According to r2SCAN+rVV10, LiDyS2 [R-3m] has a formation energy of -2.12 eV per atom.
According to r²SCAN, BiNi2U2 [P4/mbm, #127] has a formation energy of -0.18 eV per atom.
At the r²SCAN level, CsNO3 [P6_3/mmc, #194] shows a formation energy of -1.04 eV per atom. Experimentally, CsNO3 (P31) has a formation enthalpy of -506.1 kJ/mol (298.15 K, National Bureau of Standards evaluation of thermochemical measurements).
According to PBE, Al3Sc2C3N [P6_3/mmc, #194] has a formation energy of -0.60 eV per atom.
According to PBEsol, VTiPb2O6 [I4mm, #107] has a formation energy of -2.15 eV per atom.
According to r2SCAN+U, V2Mg3O5 [P2, #3] has a formation energy of -2.68 eV per atom.
According to r²SCAN, Be3Co [Fm-3m, #225] has a formation energy of -0.14 eV per atom.
At the LAK level, SrKP [P6_3/mmc, #194] shows a formation energy of -0.84 eV per atom.
According to r2SCAN+U, CaMn7O12 [Im-3] has a formation energy of -2.16 eV per atom.
At the r²SCAN level, Cs3AsCl6 [R-3c, #167] shows a formation energy of -1.72 eV per atom.
According to r2SCAN+D4, C8O4Se2 [Pnnm, #58] has a formation energy of 0.00 eV per atom.
According to r²SCAN, SnPdTh [Pnma, #62] (no spin) has a formation energy of -0.86 eV per atom.